formula, symmetry, theory, atomic volume [Å^3/atom], measured
BaCdPb₃, I4mm, r²SCAN, 33.9, -
LuRh, Pm-3m, r²SCAN, 18.5, volume = 18.53 Å³/atom (diffraction)
SmSF, P4/nmm, r²SCAN, 17.3, volume = 17.18 Å³/atom (diffraction)
NaInS₂, Pmc2₁, HSE06+D3, 25.6, NaInS2 (R-3m): volume = 20.76 Å³/atom (diffraction)
GeI2, P63/mmc, r2SCAN+D4, 36.2, GeI2 (P-6m2): volume = 32.94 Å³/atom (diffraction)
K₂OsONI₅, Pnma, r2SCAN+rVV10, 32.7, -
K2NbVO6, R3m, r²SCAN, 12.5, -
Ca2AcHF6, Imm2, PBEsol, 13.1, -
D019 Fe₃Sn, P6₃/mmc, r²SCAN, 14.2, volume = 13.98 Å³/atom (diffraction)
KWB₃O₈, P1, r²SCAN, 13.8, -
ordered Ba₀.₂₅Sr₀.₇₅HI, Pmm2, r2SCAN+rVV10, 26.3, -
Tl₂ZnS₄, I4̄, r2SCAN+rVV10, 24.4, -
ZrBeB, Immm, r²SCAN, 11.8, -
Li₂CaHfF₈, I4̄, r²SCAN, 11.3, volume = 11.43 Å³/atom (diffraction)
Ag3IrNb2S6, R-3m, r2SCAN+rVV10, 19.1, -
ScRh₄Ir, C2/m, r²SCAN, 14.5, -
MnGeO₃ ilmenite, -, r2SCAN+U, 10.5, MnGeO3 (Pbca): volume = 12.20 Å³/atom (diffraction)
Na₅Li₂P₅O₁₆, Cc, r2SCAN+rVV10, 12.7, -
CaHgOCl₂, P2₁/m, r2SCAN+rVV10, 22.7, -
Sb2O3, Cc, r2SCAN+rVV10, 16.3, Sb2O3 (Fd-3m): volume = 17.34 Å³/atom (diffraction)
Na24BeTe7F12, Amm2, r²SCAN, 18.7, -
LiBeAlF₆, P1, r²SCAN, 12.4, -
CaHf₂S₄, P2/m, r2SCAN+rVV10, 21.1, -
K₃Cu₄Se₄, Amm2, r2SCAN+rVV10, 22.8, -
Tl₂SiS₃, P1̄, r²SCAN, 27.2, -
Sn₃S₂Cl₂, R3̄m, r2SCAN+rVV10, 26.4, -
Ga₂SnI₄, C2/m, r2SCAN+rVV10, 37.6, -
HgIF, I2₁2₁2₁, HSE06+D3, 29.4, -
NaSn₂F₅, I4/mmm, r2SCAN+rVV10, 15.5, NaSn2F5 (P42/nbc): volume = 17.40 Å³/atom (diffraction)
RbAuP, C2/m, r2SCAN+rVV10, 26.7, -
TlTaBr₆Cl₂, P1̄, r2SCAN+rVV10, 29.7, -
NaPb₂Sn, P4/mmm, r2SCAN+rVV10, 27.7, -